## NbRb2SCl5 in I4mm, tetragonal
r2SCANh results
calculated least direct gap: 2.88 eV

## LiIO4 in P2/c, monoclinic
HSE results
calculated least direct gap: 3.29 eV

## BiKO2 in C2/c, monoclinic
HSE results
calculated least direct gap: 2.71 eV

## BeGd2O4 in Pna21, orthorhombic
r²SCAN results
calculated least direct gap: 4.13 eV

## CaBaLi4Te4 in P2/m, monoclinic
HSEsol results
calculated least direct gap: 2.85 eV
density: 4.21 g/cm³
energy above competing phases: 21 meV/atom

## quadruple perovskite CdBi2Cs4Cl12
HSE results
calculated least direct gap: 3.86 eV
experiment: optical gap = 3.2 eV (powder, diffuse reflectance)

## ZnCu2GeSe4 in P-42c, tetragonal
HSE results
calculated least direct gap: 1.04 eV
experiment: ZnCu2GeSe4 (I-4): band gap = 1.38 eV (powder, diffuse reflectance)

## ZnTl2S2 in Ibam, orthorhombic
r2SCAN+rVV10 results
calculated least direct gap: 1.42 eV

## ReVCl6 in P312, trigonal
HSE results
calculated least direct gap: 2.09 eV
density: 3.35 g/cm³

## FeThI5Br in P-1
r2SCAN+U results
calculated least direct gap: 2.11 eV

## CuSrGe2O6 in P-1, triclinic
r²SCAN results
calculated least direct gap: 1.94 eV

## MnBr2 in Pn-3m, cubic
r2SCAN+U+rVV10 results
calculated least direct gap: 3.82 eV
experiment: MnBr2 (P-3m1): band gap = 5.1 eV (film, 2 layers, 1.7 K, scanning tunnelling spectroscopy)

## PtNa2P2 in P21/c, monoclinic
HSE results
calculated least direct gap: 0.82 eV

## CrCoO4 in Cmcm, orthorhombic
r2SCAN+U results
calculated least direct gap: 1.74 eV

## LN-type SnZnO3
HSE results
calculated least direct gap: 3.15 eV
experiment: band gap = 3.4 eV

## WCl4 in C2/m, monoclinic
r²SCAN results
calculated least direct gap: 0.55 eV

## MnPb4Te5 in R-3m, rhombohedral
r²SCAN results
calculated least direct gap: 1.03 eV

## Mn2HF3 in P-421m, tetragonal
r2SCAN+U results
calculated least direct gap: 3.44 eV

## PdClF in I41, tetragonal
HSE results
calculated least direct gap: 1.87 eV

## GeS2O8 in P21/c, monoclinic
r2SCANh results
calculated least direct gap: 4.44 eV
density: 3.51 g/cm³
experiment: GeS2O8 (phase not stated): density = 3.92 g/cm³

## MnAsO4 in C2/c
HSE results
calculated least direct gap: 2.74 eV

## Co2Pt3O8 in R-3m
r2SCAN+U results
calculated least direct gap: 0.69 eV

## HgTl2O2 in C2/m, monoclinic
r2SCAN+rVV10 results
calculated least direct gap: 1.54 eV

## BiSrRb in P4/nmm, tetragonal
HSE results
calculated least direct gap: 1.29 eV

## AlYBaSe4 in P21, monoclinic
HSE results
calculated least direct gap: 2.73 eV

## KMnO2 in P21/m
HSE results
calculated least direct gap: 4.07 eV
density: 3.67 g/cm³

## LiVN2 in I-42d
HSE results
calculated least direct gap: 2.70 eV

## InAgAt4 in I-4, tetragonal
HSE results
calculated least direct gap: 2.40 eV
density: 5.86 g/cm³
energy above competing phases: -28 meV/atom

## Li8ON2 in R-3m, rhombohedral
HSE results
calculated least direct gap: 3.87 eV
density: 1.81 g/cm³

## CuTmS2 in Pnma, orthorhombic
r2SCANh results
remark: 4f levels left out
calculated least direct gap: 2.71 eV

## Na3BiO4 in C2/m
HSE results
calculated least direct gap: 2.56 eV
experiment: Na3BiO4 (monoclinic, P2/c): band gap = 2.61 eV (powder)

## Re2CoBa4O12 in R-3m, rhombohedral
r²SCAN results
calculated least direct gap: 1.00 eV